When orthorhombic FeAlF5 (Immm) is calculated with MN15, the calculated band gap is 6.88 eV. We ran HISS on hexagonal SrPt3Al2 (P6/mmm) and found that its electronic density of states near the Fermi level (within about 0.2 eV) is 0.238 states/eV per atom. When Al7P5As2 (R3m) is calculated with DFT (PBEsol), the calculated lowest direct band-gap energy E_dir is 2.084 eV. We ran DFT (PBEsol) on trigonal TiCr2CN2 (P3m1) and found that its electronic density of states near the Fermi level (within about 0.2 eV) is 0.535 states/eV per atom, its spin polarisation in the vicinity of the Fermi level is -7.85 %, its Hill-averaged shear modulus GH is 209.8 GPa, its isotropic Young's modulus in the Voigt–Reuss–Hill (VRH) scheme is 520.1 GPa, its elastic stiffness constant C11 is 563.4 GPa and its elastic stiffness constant C12 is 215.8 GPa. When trigonal barium silicide (P-3m1) is calculated with DFT (PBEsol), the elastic stiffness constant C33 is 78.84 GPa, the elastic stiffness constant C44 is 54.20 GPa, the ν (Hill average) is 0.212, the longitudinal wave speed cL in a polycrystal is 5.052 km s⁻¹, the vt (polycrystal) is 3.055 km s⁻¹ and the ΘD (elastic) is 346.2 K. As measured, BaSi2 (Pnma) has a longitudinal speed of sound of 4.1 km/s (measured sound velocity) and a Debye temperature of 260 K. We ran DFT (r2SCAN) on Zr2CSn (R-3m) (on the lattice of Ti2CSn) and found that its intrinsic resistivity at 300 K is 13.0 μΩ·cm. When trigonal ordered Cd0.25Zn0.75S0.75Te0.25 (P3m1) (P = 1 GPa) is calculated with Stillinger-Weber (force field), the average volume per atom is 23.0 Å³/atom. When cubic AgPtCu4 (F-43m) is calculated with DFT (PBEsol) (remark: without LO-TO splitting), the top zone-centre optical mode is 369 cm-1. We ran GW (G0W0 from r2SCAN) on KAsF4 (C2) and found that its calculated band gap is 8.42 eV. When orthorhombic MgZn2Ga3 (Cmmm) is calculated with PBEsol+D3(BJ), the electronic density of states near the Fermi level (within about 0.2 eV) is 0.336 states/eV per atom. When rhombohedral FrKCl2 (R-3m) is calculated with DFT (r2SCAN), the cell length a is 4.700 Å, the lattice parameter c is 23.75 Å, the density ρ is 3.650 g/cm3, the mean nearest-neighbor separation is 3.286 Å and the mean interatomic distance between chlorine and its 6 nearest neighbouring atoms is 3.366 Å. When tetragonal ordered ZnSe0.8Te0.2 (I-4m2) ((100) biaxial strain, ε = -1%) is calculated with DFT (r2SCAN), the elastic strain energy is 1.757 meV per atom and the average in-plane normal stress (+ tensile, − compressive) is -1.190 GPa. We ran MACE-MPA-0 (machine-learned potential) on monoclinic Ca4YScS6 (C2/m) and found that its average volume per atom is 21.8 Å³/atom. We ran SOGGA on orthorhombic Rh3Al5 (Cmm2) (fixed Ag3Al5 cell) and found that its calculated band gap is 0.00 eV. We ran WC on Ti2Au (I4/mmm) and found that its electronic density of states near the Fermi level (within about 0.2 eV) is 0.506 states/eV per atom and its Fermi-surface average of vF is 3.803 10⁵ m/s. We ran hybrid DFT (HSE06) on rhombohedral V2IrC (R3m) (uniaxially strained by +1% along [11-20]) (remark: without LO-TO splitting) and found that its top zone-centre optical mode is 758 cm-1. We ran hybrid DFT (HSE06) on tetragonal iron distannide (I4/mcm) (remark: not the ground state) and found that its magnetic moment per atom is 0.83 μB/atom. We ran DFT (PBEsol) on chalcopyrite zinc silicon nitride and found that its static dielectric constant ε0 is 9.6. When L21 MnIr2Ga is calculated with hybrid DFT (HSE06), the enthalpy of formation is -0.57 eV/atom. We ran DFT (r2SCAN) on cubic NaCaAlH6 (F-43m) and found that its harmonic average of the effective mass of holes over crystal directions is 0.569 m0. We ran DFT (r2SCAN) on tetragonal ordered TiPtNiIn0.5Al0.5 (P-4m2) and found that its electronic density of states near the Fermi level (within about 0.2 eV) is 0.752 states/eV per atom. When hexagonal PtNi2Cu3 (P-6m2) is calculated with DFT (LDA), the electronic density of states near the Fermi level (within about 0.2 eV) is 0.739 states/eV per atom. When KAgF6 (R-3m) (at 3 GPa) is calculated with SCAN+rVV10, the average volume per atom is 13.0 Å³/atom. We ran hybrid DFT (HSE06) on tetragonal ordered Rb0.5Li0.5HCl2 (I422) and found that its calculated lowest direct band-gap energy E_dir is 6.027 eV.